Computed values

According to GGA-PBEsol, CsTcF6 (R-3m) (remark: doubtful: a missing or small moment may come from starting with too little spin, or none) has a density of states within about 0.2 eV of the Fermi energy of 2.007 states/eV per atom. According to GGA-PBEsol, Mg2ZnAl (P21/m) (P21/m order with 100% unlike pairs) has a calculated energy band gap of 0.00 eV. According to rev-vdW-DF2, Ge2S3Te (P3m1) has a formation energy of -0.22 eV atom⁻¹. According to DFT-LDA, Li2ZnGeTe4 (I-42m) (remark: doubtful: it includes the strain energy of another functional's geometry) has a formation energy of -0.44 eV atom⁻¹. At the MS-PBEl level, AsRhF6 (R-3) shows a volume per atom of 14.3 Å^3/atom. According to optPBE-vdW, Ga4NP2As (P3m1) has a volume per atom of 19.4 Å^3/atom. According to MACE-MPA-0 (machine-learned potential), K5CuO2Te (P4/mmm) has a lowest optical-branch frequency at the BZ center (negative for an imaginary mode) of 62.61 cm⁻¹. At the HSE level, GaNbO4 (C2/m) (+1.5% uniaxial strain along [100]) shows a unit-cell parameter a of 12.69 angstrom, a unit cell dimension b of 3.758 angstrom, a c lattice constant of 6.598 angstrom, a crystallographic density Dx of 5.036 g cm⁻³, an average nearest-neighbour interatomic distance of 1.875 angstrom and a shortest bond length from O to its first coordination sphere of 1.785 angstrom. When GaNbO4 (C2/m) is measured, a = 12.66, b = 3.792, c = 6.615 Å (diffraction, on the paper's own axes). At the r²SCAN level, CdCu6In (P-6m2) shows a crystallographic density Dx of 9.202 g cm⁻³, an average nearest-neighbour interatomic distance of 2.590 angstrom, a unit-cell parameter a of 5.411 angstrom, a c lattice constant of 4.330 angstrom and a ⟨dNN⟩ (Cd site, 12-fold coordination) of 2.715 angstrom. At the rVV10 level, Mn2Rh3Ge (P-3m1) (at 9 GPa) shows a density of states within about 0.2 eV of the Fermi energy of 0.312 states/eV per atom, a spin polarization P close to the Fermi level of 61.02 %, a largest on-site spin moment of 3.619 μ_B and an orbital moment m_orb of the most strongly magnetic element of 0.026 μ_B. According to GGA-PBEsol, CuAu2Sn4 (R-3m) has a lowest optical-branch frequency at the BZ center (negative for an imaginary mode) of 38.23 cm⁻¹. At the r²SCAN level, Mg2CdHgTe4 (I-4) (-3% biaxial strain in the (001) plane) shows a calculated energy band gap of 1.57 eV. According to SevenNet-l3i5 (machine-learned potential), V2Pt6B (Fm-3m) has a volume per atom of 14.8 Å^3/atom. According to SCAN, LuBi (Pm-3m) (remark: doubtful) has a mean magnitude of the group velocity on the Fermi surface of 5.088 10⁵ m/s. According to DFT-LDA, CoZnAl2 (Cmcm) has a density of states within about 0.2 eV of the Fermi energy of 0.539 states/eV per atom, a spin polarization P close to the Fermi level of -1.37 % and a largest on-site spin moment of 0.129 μ_B. At the SevenNet-0 (machine-learned potential) level, Pb6CdSnTe8 (P2/m) shows a volume per atom of 34.2 Å^3/atom. At the GGA-PBEsol level, Mn2Ga5 (P4/mbm) (+1.2% biaxial strain in the (110) plane) shows a perpendicular strain ε⊥ along the (110) normal of -0.591 %. At the HSE level, Mg4MnSe4Te (I-4) shows a second-order elastic constant C44 of 23.11 GPa, a largest on-site spin moment of 4.573 μ_B, a ν (Hill average) of 0.345, an aggregate compressional wave velocity VP of 4.362 km/s, an isotropic aggregate VS of 2.120 km/s and an elastic Debye temperature θD of 234.6 K. At the DFT-LDA level, TiRh2Al5 (P2/m) shows a formation energy of -0.51 eV atom⁻¹. At the r²SCAN level, C54 TiGe2 (-1.5% uniaxial strain along [010]) shows a density of states within about 0.2 eV of the Fermi energy of 0.335 states/eV per atom, an elastic strain energy of 2.950 meV per atom and an applied uniaxial stress (σ > 0 for tension) of -3.745 GPa. At the r²SCAN level, Ru4Si3Ge (R3) (+2.4% uniaxial strain along [1-100]) shows a calculated smallest direct gap of 0.333 eV. At the GGA-PBEsol level, Ca3Cu2O5 (Immm) (+1% biaxial strain in the (010) plane) shows a volume per atom of 12.1 Å^3/atom. According to DFT-LDA, NbW3S7Se (P3m1) has a density of states within about 0.4 eV of the Fermi energy of 0.210 states/eV per atom. At the r²SCAN level, MnIrCoPb (F-43m) shows a density of states within about 0.2 eV of the Fermi energy of 0.356 states/eV per atom, a mean magnitude of the group velocity on the Fermi surface of 6.004 10⁵ m/s, a spin polarization P close to the Fermi level of 27.23 %, a VRH shear modulus G of 51.68 GPa, an E_Hill of 139.8 GPa and a second-order elastic constant C11 of 193.9 GPa.